SevenNet-l3i5 (machine-learned potential) run on orthorhombic GdAlO3, silicon at the aluminum position, 1 of 8 replaced finished: substitution energy = 2.4 eV
TASK run on Ga2TeSe (Pnma) finished: hole mass (harmonic mean over directions) = 0.393 m_e
WC run on Ca3N2 (P-3m1), (10-11) surface, 8.9 Å film finished: electron affinity = 0.3 eV
r²SCAN run on tetragonal Ta2Ru3Al (P4/mmm) finished: volume = 15 Å³/atom
r²SCAN run on trigonal SrPtTeO6(11-20) surface (P312), 10.5 Å thick layer finished: ionization potential = 6.1 eV
r2SCAN+SOC run on rhombohedral RuIrNi2Al4 (R-3m), neutral missing iridium atom, 32-atom host supercell, chemical potentials taken from the elemental phases finished: formation energy = 1.4 eV
LAK run on cubic TiPdGe (F-43m), neutral missing palladium atom, 48-atom host supercell, chemical potentials taken from the elemental phases (remark: doubtful: it includes the strain energy of another functional's geometry) finished: formation energy = 1.6 eV
r²SCAN run on orthorhombic La4SbSeS2 (Pmmm) finished: density of states within about 0.4 eV of the Fermi level = 0.532 states/eV per atom, energy of mixing from La4SbSe3 and La4SbS3 in the Pmmm structure = 19.88 meV/atom
PBEsol run on La3PtTe2, thin film exposing the (100) face, ~9 Å thick, indexed on the ordered crystal's axes, outermost Te replaced by Se finished: work function = 2.8 eV
r2SCAN+SOC run on cubic RhCoZnGa (F-43m) finished: density of states within about 0.4 eV of the Fermi level = 0.485 states/eV per atom
PBEsol run on Sn3P2Se6 (P-3) finished: formation energy = -0.2 eV/atom
HSE06 run on PtNi2Si3 (R3m), neutral Si-on-Pt antisite, 24-atom cell, from the pure elements (remark: doubtful: it includes the strain energy of another functional's geometry) finished: formation energy = 0.6 eV
HSE06+D3(BJ) run on rhombohedral RaGa2Br6 (R3) finished: electron effective mass = 1.18 m_e
r²SCAN run on Pt5Cu (Cmmm) finished: formation energy = -0.1 eV/atom
PBEsol run on monoclinic MgCd5Zn6S9Se3 (Cm), small pair separation finished: interaction energy of the pair (negative for attraction) = 0.016 eV
r2SCAN+SOC run on MgZrPdAg (F-43m), (110) surface, 13.9 Å film finished: density of states within about 0.2 eV of the Fermi level = 0.600 states/eV per atom
HSE06 run on tetragonal Ba2Se3(110) surface (I41md), 12.8 Å thick layer finished: ionization potential = 5.2 eV
PBEsol run on 2H-AgAlO2 finished: volume = 11 Å³/atom [measured: volume 11.09 Å³/atom (diffraction)]
r2SCAN+SOC run on monoclinic Pb3Sn2S3Se2 (Cm), neutral antisite sulfur on the selenium sublattice (next to 3 Pb and 3 Sn), 30-atom host supercell, chemical potentials taken from the elemental phases (remark: doubtful: it includes the strain energy of another functional's geometry) finished: formation energy = 0.0 eV
r²SCAN run on tetragonal YHfZn2 (P4/mmm), mercury at the zinc position, 1 of 16 replaced finished: density of states within about 0.4 eV of the Fermi level = 0.619 states/eV per atom
r²SCAN run on monoclinic Fe3Pt4PdNi4 (Pm), neutral antisite platinum on the nickel sublattice (next to 4 Fe, 2 Ni, 2 Pd and 4 Pt), supercell of 24 atoms finished: mean outward shift of the defect site's first shell of neighbours = 0.041 Å, largest shift of a host atom = 0.106 Å
GW (G₀W₀@r2SCAN) run on orthorhombic ScNbCo2Sb2(010) surface (Pmn21), 8.4 Å thick layer (remark: doubtful: the gap is so narrow that the bands may be crossed or inverted) finished: theoretical smallest direct gap = 0.125 eV
HSE06+D3 run on orthorhombic InGaSe2 (Pmma) finished: volume = 28 Å³/atom
WC run on CrPd14Ag (P4/mmm), In substituting for Pd (site 1 of 5), 1 in 28 (remark: doubtful) finished: net spin moment of the cell = 5.329 μB
r²SCAN run on cubic Ra2Sn(111) surface (Fm-3m), 9.8 Å thick layer finished: mean distance to the nearest neighbour = 3.758 Å, distance between the film's outermost nuclei = 7.603 Å, shortest distance between two atoms = 3.755 Å
r²SCAN run on hexagonal Ba2Au6Ge3(10-10) surface (P-62m), 13.6 Å thick layer finished: theoretical band gap = 0.0 eV
r2SCAN+rVV10 run on monoclinic MnSe2O5(001) surface (C2/c), 10.2 Å thick layer finished: electron affinity = 3.0 eV
HSE06 run on InGaAs2 (Pmm2), Cd substituting for In (site 1 of 2), 1 in 6 finished: theoretical widest gap near the Fermi level = 0.376 eV, theoretical gap between filled and empty levels = 0.000 eV [measured: undoped Ga0.5In0.5As (alloy, F-43m): band gap 0.81 eV]
PBEsol run on tetragonal NaAgIn2Te4 (I-4), zinc at the silver position, 1 of 4 replaced finished: substitution energy = 0.2 eV
r2SCAN+rVV10 run on monoclinic WMo3Se5Te3 (Pm), neutral missing selenium atom (site 3 of 5), 24-atom host supercell, chemical potentials taken from the elemental phases finished: formation energy = 3.4 eV
LDA run on triclinic BSeS (P-1) finished: hole mass (harmonic mean over directions) = 0.598 m_e
BLYP run on cubic Li3Tl (Fm-3m), neutral interstitial oxygen atom, supercell of 32 atoms finished: density of states within about 0.4 eV of the Fermi level = 0.368 states/eV per atom